DFT results

Ir2GaSb (P-6m2)
functional: GGA-PBEsol
electronic DOS in a window of about ±0.2 eV centered on the Fermi energy: 0.401 states/eV per atom
Fermi-surface average of vF: 7.256 10⁵ m/s

palladium
functional: GGA-PBE
electronic DOS in a window of about ±0.2 eV centered on the Fermi energy: 2.252 states/eV per atom
Fermi-surface average of vF: 2.787 10⁵ m/s
Hill shear modulus: 45.42 GPa
polycrystalline Young's modulus (Hill): 125.3 GPa
C11: 206.2 GPa
C12: 155.8 GPa
measured: shear modulus = 44.1 GPa (polycrystal, 293 K), Young's modulus = 124 GPa (in tension), C11 = 222.13 GPa (single crystal, 293 K, ultrasonic), C12 = 176.04 GPa (single crystal, 300 K)

cubic Tb3Al (Pm-3m), -1% uniaxial deformation along [111]
functional: GGA-PBE
unit-cell parameter a: 4.728 Å
mass per unit volume: 7.917 g/cm^3
mean nearest-neighbour distance: 3.330 Å
distance from aluminum to the closest atom in its first coordination shell: 3.330 Å
maximum first-shell Al–neighbour separation r_max: 3.356 Å
⟨ε⊥⟩: 0.135 %

rhombohedral SiMoN2 (R-3m)
functional: GGA-PBE
electronic DOS in a window of about ±0.2 eV centered on the Fermi energy: 0.320 states/eV per atom
Fermi-surface average of vF: 5.687 10⁵ m/s

cubic KCrH3 (Pm-3m)
functional: r²SCAN
maximum site-projected spin moment: 3.812 Bohr magnetons

cubic Al3GaAs4 (P-43m), +4.5% (111) biaxial strain
functional: GGA-PBE
remark: doubtful
conduction-band effective mass: 0.06 m₀

monoclinic CdPb3TeSe3 (Cm)
functional: GGA-PBE
mass per unit volume: 7.309 g/cm^3
mean nearest-neighbour distance: 2.883 Å
unit-cell parameter a: 9.179 Å
length of lattice vector b: 8.890 Å
unit cell dimension c: 6.117 Å
β angle of the conventional unit cell: 90.35 deg

rhombohedral gallium(II) sulfide (R-3m), -1% uniaxial deformation along [1-100]
functional: PET-MAD-S 1.6+D3(BJ) (machine-learned potential)
remark: without LO-TO splitting
highest optical phonon frequency at Γ: 364 1/cm
measured: GaS (3R rhombohedral R-3m): highest zone-centre phonon = 362 cm⁻¹ (film, Raman)

tetragonal copper(I) iodide, -2% uniaxial deformation along [110]
functional: LDA (VWN)
calculated E_gap: 1.3 eV
measured: unstrained CuI (γ, zincblende, F-43m): band gap = 3.12 eV (direct)

tantalum disulfide, sheet, isotropic in-plane strain of +2%
functional: MS2
work function: 6.1 eV

monoclinic SnGe2SiO8 (C2/m), -3% (001) biaxial strain
functional: r²SCAN+D3(BJ)
calculated minimum vertical band gap: 3.588 eV

orthorhombic Mo3B (Cmcm)
functional: PET-OMat-S (machine-learned potential)
remark: without LO-TO splitting
highest optical phonon frequency at Γ: 560 1/cm

cubic KEuHfWO6 (F-43m), under 1.5 GPa
functional: GGA-PBEsol
average volume per atom: 13 Å³ per atom

In2AlN3 (Immm), on the lattice of Sc2AlN3
functional: r²SCAN
elastic-constant Debye temperature TD: 680.7 K

hexagonal CdSnS2 (P-6m2)
functional: rev-vdW-DF2
average volume per atom: 30 Å³ per atom

rhombohedral CaHfO2F2 (R3m)
functional: LDA
average volume per atom: 12 Å³ per atom

K2ClBr (P4mm)
functional: AM05
conduction-band effective mass: 0.37 m₀

GeO2 (I-4m2)
functional: r²SCAN
remark: doubtful: it includes the strain energy of another functional's geometry
ΔHf: -1.7 eV atom⁻¹
measured: GeO2 (phase not stated): formation enthalpy = -580 kJ/mol (298 K)

rhombohedral CuAlTi2O6 (R3), -1% uniaxial deformation along [1-100]
functional: GGA-PBE
lowest q = 0 optical phonon frequency ν_opt (minus sign if imaginary): 73.10 1/cm

cubic tungsten trisulfide (Pm-3m)
functional: PET-OMAD-S (machine-learned potential)
Hill shear modulus: 39.10 GPa
polycrystalline Young's modulus (Hill): 103.9 GPa
C11: 229.9 GPa
C12: 36.96 GPa
C44: 19.12 GPa

Lu2CH2 (I-4m2)
functional: PET-OMAD-S (machine-learned potential)
remark: without LO-TO splitting
highest optical phonon frequency at Γ: 1620 1/cm

δ-TaN (Fm-3m)
functional: PW91
average volume per atom: 11 Å³ per atom
measured: TaN (P6/mmm): volume = 11.31 Å³/atom (diffraction)

PbSiCSn (R3m), +2.25% shear strain between [1-100] and [0001]
functional: r²SCAN+rVV10
mean nearest-neighbour distance: 2.229 Å
distance from carbon to the closest atom in its first coordination shell: 1.904 Å
maximum first-shell C–neighbour separation r_max: 1.905 Å

tetragonal InAlN2 (I-42d), +2.4% (001) biaxial strain
functional: HSE06@PBE
calculated minimum vertical band gap: 2.297 eV
measured: Al0.5In0.5N (alloy, wurtzite, P63mc): optical gap = 2.56 eV (film, sputtered on sapphire, degenerate n-type 10^20-10^21 cm-3, Burstein-Moss shifted)